Simulation summary

- cubic scandium(III) nitride: DFT-r2SCAN isotropic shear modulus μ (Hill approximation) 168.2 GPa, Young's modulus E in the Hill approximation 399.6 GPa, C12 110.6 GPa, C44 178.0 GPa, Poisson's ratio ν_H in the Hill approximation 0.188
- ZrVC2 [P4/mmm]: PET-OMat-S (machine-learned potential) isotropic shear modulus μ (Hill approximation) 163.8 GPa, Young's modulus E in the Hill approximation 399.5 GPa, C11 444.6 GPa, C12 154.7 GPa, C13 107.0 GPa, C33 508.2 GPa
- galena (lead monosulfide) [Fm3̄m]: SevenNet-l3i5 (machine-learned potential) isotropic shear modulus μ (Hill approximation) 25.00 GPa, Young's modulus E in the Hill approximation 64.78 GPa, C11 115.6 GPa, C12 21.48 GPa, C44 15.90 GPa, Poisson's ratio ν_H in the Hill approximation 0.296 [measured: shear modulus = 31.9 GPa (galena, 298 K, Voigt-Reuss-Hill average), Young's modulus = 83.3 GPa (galena, isotropic mean value for mineral), C11 = 127 GPa (galena, single crystal, 298 K), C12 = 29.8 GPa (cubic), C44 = 24.8 GPa (cubic), Poisson's ratio = 0.276 (isotropic average of measured elastic constants)]
- HgFe₂S₄ [Fd3̄m]: MACE-MPA-0 (machine-learned potential) isotropic shear modulus μ (Hill approximation) 21.40 GPa, Young's modulus E in the Hill approximation 59.55 GPa, C11 102.3 GPa, C12 85.64 GPa, C44 39.49 GPa, Poisson's ratio ν_H in the Hill approximation 0.391
- MgZnO2 [Cm]: rigid-ion Morse (force field) isotropic shear modulus μ (Hill approximation) 34.08 GPa, Young's modulus E in the Hill approximation 94.22 GPa
- SrMgTe₄ [P2₁/c]: PET-OMAD-S (machine-learned potential) isotropic shear modulus μ (Hill approximation) 11.55 GPa, Young's modulus E in the Hill approximation 31.04 GPa
- ordered Cd₀.₂₅Mg₀.₇₅Te [Cm]: PET-OMat-S (machine-learned potential) isotropic shear modulus μ (Hill approximation) 12.32 GPa, Young's modulus E in the Hill approximation 33.04 GPa, Poisson's ratio ν_H in the Hill approximation 0.341, longitudinal sound speed in the polycrystalline material 3.516 km s⁻¹, transverse wave speed c_T in a polycrystalline solid 1.728 km s⁻¹, Debye temperature from elastic constants 176.6 K
- FePtNi₂ [P2/m]: SevenNet-0 (machine-learned potential) isotropic shear modulus μ (Hill approximation) 56.47 GPa, Young's modulus E in the Hill approximation 152.8 GPa, Poisson's ratio ν_H in the Hill approximation 0.353, longitudinal sound speed in the polycrystalline material 4.493 km s⁻¹, transverse wave speed c_T in a polycrystalline solid 2.143 km s⁻¹, Debye temperature from elastic constants 309.7 K
- ZrTiPdSi₃ [Amm2]: PET-OMat-S (machine-learned potential) isotropic shear modulus μ (Hill approximation) 54.25 GPa, Young's modulus E in the Hill approximation 142.1 GPa, Poisson's ratio ν_H in the Hill approximation 0.310, longitudinal sound speed in the polycrystalline material 5.884 km s⁻¹, transverse wave speed c_T in a polycrystalline solid 3.088 km s⁻¹, Debye temperature from elastic constants 407.7 K
- zirconium trisulphide [P2₁/m], fixed TiS₃ cell: PET-OMat-S+D3(BJ) (machine-learned potential) isotropic shear modulus μ (Hill approximation) 41.81 GPa, Young's modulus E in the Hill approximation 108.5 GPa, Poisson's ratio ν_H in the Hill approximation 0.298
- InGa₃Al₂P₆ [Cm]: PET-MAD-S 1.6 (machine-learned potential) isotropic shear modulus μ (Hill approximation) 44.97 GPa, Young's modulus E in the Hill approximation 113.0 GPa, Poisson's ratio ν_H in the Hill approximation 0.257, Vickers hardness (empirical model) 6.790 GPa, longitudinal sound speed in the polycrystalline material 6.113 km s⁻¹, transverse wave speed c_T in a polycrystalline solid 3.497 km s⁻¹
- InGaAlP3 [P3m1], on the lattice of InGaAlAs3: DFT-PBEsol isotropic shear modulus μ (Hill approximation) 38.40 GPa, Young's modulus E in the Hill approximation 89.69 GPa, C11 99.66 GPa, C12 19.61 GPa, C13 13.80 GPa